First-principles data

## PbSiCSn [R3m], at 3 GPa
LDA results
D(E) averaged from about 0.2 eV below to about 0.2 eV above E_F: 0.325 states/eV per atom

## zincblende BP [F-43m], -1.5% [111] uniaxial strain
PBE+D3(BJ) results
E_strain: 3.539 meV atom⁻¹
uniaxial normal stress (compression negative): -6.560 GPa

## BaSiN2 [Cmce], +2% uniaxial strain along [010], other dimensions held
PBE results
calculated direct band gap: 2.939 eV
experimental value: unstrained BaSiN2 (Cmce): optical gap = 4.1 eV (roughly, at an unstated temperature)

## SrTiO3 [R3m]
PBE results
mass per unit volume: 4.939 g/cm3
mean nearest-neighbour (NN) spacing: 2.062 Å
a-axis lattice constant: 5.582 Å
cell length c: 6.858 Å
minimum distance from Ti to any other atom: 1.902 Å
experimental value: SrTiO3 (cubic perovskite, Pm-3m): density = 5.14 g/cm³

## LiGaO2 [Pna21]
LDA results
calculated direct band gap: 3.481 eV
experimental value: optical gap = 5.6 eV (at an unstated temperature, on a sample made by ion exchange)

## InLi3O2 [Cmme]
revPBE+D3(BJ) results
D(E) averaged from about 0.4 eV below to about 0.4 eV above E_F: 0.157 states/eV per atom

## WMo3O12 [Pm]
rev-vdW-DF2 results
electron effective mass: 0.88 m_0

## MnBr2 [C2/m], (001) biaxial strain, ε = +1.6%
r2SCAN+rVV10 results
highest spin moment of any atom: 4.509 μB
E_strain: 2.993 meV atom⁻¹
half-trace of the in-plane stress tensor (compression negative): 1.101 GPa
experimental value: unstrained MnBr2 (CdI2 type, P-3m1): ordered moment = 5 μB (for Mn)

## Zr6Au2Cu [C2/m]
EAM (force field) results
remark: doubtful: it relaxed to a cell whose proportions differ from the given one's by over 8%
K_0: 116 GPa

## Sn2Se3S, sheet
LAK results
conduction band minimum below the vacuum level: 5.23 eV

## WO2Te [P4/mmm]
PBE results
mass per unit volume: 7.117 g/cm3
mean nearest-neighbour (NN) spacing: 2.119 Å
a-axis lattice constant: 3.805 Å
cell length c: 5.534 Å
mean distance between the tellurium site and the 2 closest atoms: 2.767 Å

## BaGeO3 [Amm2]
AM05 results
transverse wave speed c_T in a polycrystalline solid: 2.351 km s⁻¹
elastic-constant Debye temperature T_D: 322.3 K

## SbInNi2O6 [R3], (0001) biaxial strain, ε = +2%
PBEsol results
remark: doubtful: the gap is so narrow that the bands may be crossed or inverted
calculated electronic band gap: 0.11 eV

## GaAl2Sb2As [Imm2], (001) biaxial strain, ε = +1.5%
CHGNet 0.3.0 (machine-learned potential) results
E_strain: 0.910 meV atom⁻¹
half-trace of the in-plane stress tensor (compression negative): 0.347 GPa

## VReS4, sheet, +3% uniaxial strain along a shortest lattice vector
PBE results
ionization potential (IP): 5.61 eV

## Li2P3 [C2/m]
PBE results
calculated direct band gap: 0.891 eV

## YFe3 [R-3m], +1.5% [0001] uniaxial strain
r2SCAN results
atomic volume: 15.9 Å3/atom

## ScGaO3 [P6_3/mmc]
r2SCAN results
relative energy E_rel (reference: C2/m structure): -82.11 meV atom⁻¹

## ZrPtSi2 [Pmn2_1]
PBEsol results
atomic volume: 15.5 Å3/atom

## cubic Laves phase TaCo2, +3.6% [001] uniaxial strain
PBE results
atomic volume: 12.9 Å3/atom
experimental value: unstrained TaCo2 (Fd-3m): volume = 12.59 Å³/atom (diffraction)

## CoNi2Cu2 [R3m], -0.75% biaxial strain in the (0001) plane
EAM (force field) results
atomic volume: 11.2 Å3/atom

## RuPdCo2Ge4 [Pm]
RPBE results
D(E) averaged from about 0.2 eV below to about 0.2 eV above E_F: 0.387 states/eV per atom
spin polarization near the Fermi level: -13.19 %
highest spin moment of any atom: 0.663 μB

## SnPt3Se8 [C2/m], (100) biaxial strain, ε = +2%
PBE+D3(BJ) results
distance from selenium to the furthest atom in its first coordination sphere: 2.736 Å
strain component in the direction normal to (100): -3.114 %

## CoNiGeSi [P21/m], +2.25% uniaxial strain along [001], other dimensions held
MACE-MPA-0 (machine-learned potential) results
E_strain: 4.270 meV atom⁻¹
uniaxial normal stress (compression negative): 4.796 GPa